Computed values

We ran PBE on VTa3O10 (Pm) ((001)-plane biaxial strain: -0.8%) and found that its mean electron mass is 2.77 electron masses.

When Co3Cu4Pt (P3m1) (+0.8% biaxial strain in the (0001) plane) is calculated with PBEsol, the strain normal to the (0001) plane is -0.560 %.

We ran r²SCAN on ZnCdMgTe3 (P3m1) ((0001)-plane biaxial strain: +1%) and found that its hole mass (harmonic mean over directions) is 0.283 m_e, its energy relative to the unstrained cell is 1.527 meV/atom and its mean in-plane stress, positive in tension is 0.743 GPa.

We ran rev-vdW-DF2 on PtNbSe2Te2 (P3m1) and found that its energy of formation is -0.44 eV per atom.

When Co2GaAl (P4/mmm) is calculated with PBE, the density of states within about 0.2 eV of the Fermi level is 0.530 states/eV per atom and the mean Fermi velocity is 2.517 10⁵ m/s.

We ran LDA on NiFe2 (P-3m1) and found that its net moment is 1.92 μB per atom.

We ran PBE+D3(BJ) on PtVSSe3 (P3m1) ((0001)-plane biaxial strain: +0.8%) and found that its strain normal to the (0001) plane is -0.887 %.

When NiIrGeSi (Pm) is calculated with PBEsol, the mean distance from the Ir site to its 10 nearest neighbours is 2.593 Å.

We ran PBEsol on ordered Co2Sn0.5Ge0.5 (P-6m2) and found that its volume is 12.3 Å³ per atom.

We ran r²SCAN on a free-standing 2D crystal of stannous sulfide (biaxially strained in plane by -1.5%) (remark: doubtful: it relaxed to a cell whose proportions differ from the given one's by over 8%) and found that its energy relative to the unstrained cell is 2.747 meV/atom and its mean in-plane stress, positive in tension is -0.688 N/m.

When dhcp aluminium (P6_3/mmc) is calculated with PBE, the volume is 16.5 Å³ per atom. Measurements on Al (Fm-3m) find a volume of 16.60 Å³/atom (diffraction).

We ran TPSS on GaScYN3 (P3m1) and found that its mean electron mass is 0.35 electron masses.

When SnAl2MgO6 (P-3m1) ((0001)-plane biaxial strain: -1%) is calculated with vdW-DF2, the volume is 12.1 Å³ per atom.

We ran LDA on ordered In0.25Al0.75 (P-6m2) and found that its volume is 18.3 Å³ per atom.

We ran PBEsol on Ir2Se3 (Pbcn) (+3% biaxial strain in the (001) plane, other dimensions held) (remark: doubtful) and found that its energy relative to the unstrained cell is 34.16 meV/atom.

We ran LDA on Y3Sc2In3N8 (Cm) and found that its mean electron mass is 0.36 electron masses.

We ran optB88-vdW on ordered RbCl0.6Br0.4 (Immm) ((001)-plane biaxial strain: +0.5%) and found that its mean electron mass is 0.39 electron masses.

When cubic lanthanum aluminium oxide (under 12 GPa) is calculated with r²SCAN+D3(BJ), the volume is 10.3 Å³ per atom. Measurements on LaAlO3 (Pm-3m) at ambient pressure find a volume of 11.08 Å³/atom (diffraction).

We ran LAK on Co7Mo3W3 (R3m) and found that its density of states within about 0.4 eV of the Fermi level is 0.882 states/eV per atom, its spin polarisation near the Fermi level is -22.77 % and its largest spin moment on one atom is 1.947 μB.

When Tl4As3 (R-3m) is calculated with PET-OMat-S (machine-learned potential), the elastic constant C44 is 9.79 GPa, the Poisson's ratio (Hill average) is 0.373, the longitudinal speed of sound in a polycrystal is 2.168 km/s, the transverse speed of sound in a polycrystal is 0.974 km/s and the elastic Debye temperature is 108.2 K.

When Cr3TiN2 (Imm2) (using the TiMo3N2 cell parameters) is calculated with PBEsol (remark: doubtful), the density of states within about 0.2 eV of the Fermi level is 1.084 states/eV per atom.

When vanadium(IV) oxide(R) is calculated with PBE, the volume is 9.9 Å³ per atom. Measurements on it find a volume of 9.77 Å³/atom (diffraction).

We ran HSE06@PBE on a sheet of GaAsP2 (+1.5% uniaxial strain along a shortest lattice vector, other dimensions held) and found that its calculated band gap is 1.13 eV.

We ran rev-vdW-DF2 on Ba2SbNbO6 (Pmm2) and found that its density is 6.404 g/cm³, its mean distance to the nearest neighbour is 2.209 Å, its lattice constant a is 4.225 Å, its lattice constant b is 8.463 Å, its lattice constant c is 4.245 Å and its mean distance from the Ba site to its 6 nearest neighbours is 2.960 Å.